Computed values

At the r2SCANh level, ZnCN2 [I-42d] (at 4 GPa) shows a calculated band gap of 4.81 eV. Measurements on ZnCN2 (I-42d) at ambient pressure find a band gap of 4.32 eV (indirect gap).

According to LDA, Ni4MoNbSi6 [Pm] has an energy of formation of -0.39 eV/atom.

At the PET-OMat-S (machine-learned potential) level, Ge5S4Te [R-3m] (remark: without LO-TO splitting) shows a top optical phonon of 248 cm-1.

According to GGA-PBEsol, V4TiZr3Ge4 [I4mm] has a lowest optical phonon at the zone centre (negative if imaginary) of 121.5 cm⁻¹.

According to MACE-MPA-0 (machine-learned potential), WTaCN [Pm] has an energy of formation of -0.43 eV/atom.

At the HSE level, gray antimony (Sb) (remark: doubtful: the k-mesh, or the interpolation on it, may be too coarse) shows a density of states within about 0.2 eV of the Fermi level of 0.049 states/eV per atom.

According to LDA, Ti5Nb [P6/mmm] has a volume of 16.1 Å³/atom.

According to LDA, NiCo [R-3m] has a net moment of 1.07 μB/atom. Experimentally, NiCo (alloy, Fm-3m) has a saturation moment per atom of 1.235 μB (magnetic induction).

At the EAM (force field) level, AlNi5 [Cmmm] shows a volume of 11.6 Å³/atom.

At the SCAN level, RhZn [Pm-3m] (on the lattice of RhAl) shows a density of states within about 0.2 eV of the Fermi level of 0.572 states/eV per atom and a mean Fermi velocity of 6.143 10⁵ m/s.

At the WC level, AlGa2Ti [I4/mmm] shows an energy of formation of -0.40 eV/atom.

At the r²SCAN level, antiperovskite Li3TeH (remark: without LO-TO splitting) shows a top optical phonon of 738 cm-1.